Simulation summary

According to r²SCAN, the (105) surface of ZrBe8Sn7As16 (space group I-4) has a γ$_{surf}$ of 0.88 J m⁻². At the r²SCAN level, BiGaTe$_2$ (space group No. 160) shows a bulk modulus K of 20 GPa. At the HSE level, CdTiO3 (space group Pna21) shows a calculated minimum direct band gap of 3.99 eV and a bandgap calculated with spin–orbit coupling (SOC) of 3.99 eV. Experimentally, CdTiO3 (Pnma) has a band gap of 2.8 eV (powder, diffuse reflectance). According to HSE, CsYCdTe$_3$ (space group No. 63) has a calculated bandgap of 2.31 eV. At the r2SCAN+rVV10 level, PtSe (space group No. 131) shows a net magnetization of 0.00 μB per atom. At the r²SCAN level, Ti8Ga4CN3 (space group P-3m1) shows an atomic volume of 13.1 Å^3/atom. At the r²SCAN level, FeNi12Ge3 (space group P4/mmm) shows an average energy of a set of vacancies of 1.23 eV. At the r2SCAN+rVV10 level, WGa31Sb24As8 (space group Cm) shows an atomic volume of 26.9 Å^3/atom. According to r²SCAN, the AgGa$_{16}$Sn$_7$O$_{32}$(010) surface (space group No. 8) has a γ$_{surf}$ of 0.77 J m⁻². At the derived from HSE06, and from the study of self-trapping (r2SCAN, with the carrier's self-interaction removed), with any spin-orbit correction level, BaTi$_2$O$_5$ (barium dititanate) (space group No. 5) shows a calculated band gap (including any spin-orbit correction) minus the self-trapped electron level depth of 2.91 eV. At the r²SCAN level, the Nb$_6$PtCu(312) surface (space group No. 200) shows a γ$_{surf}$ of 2.51 J m⁻². According to r²SCAN, Hf$_5$Si$_3$N (space group No. 193) has a mass per unit volume of 11.32 g/cc, a formation energy ΔE$_{cp}$ relative to the most competing phases of -16 meV per atom, a cohesive energy E$_c$ of 6.77 eV atom⁻¹ and a DOS at the Fermi level of 0.30 per eV per atom.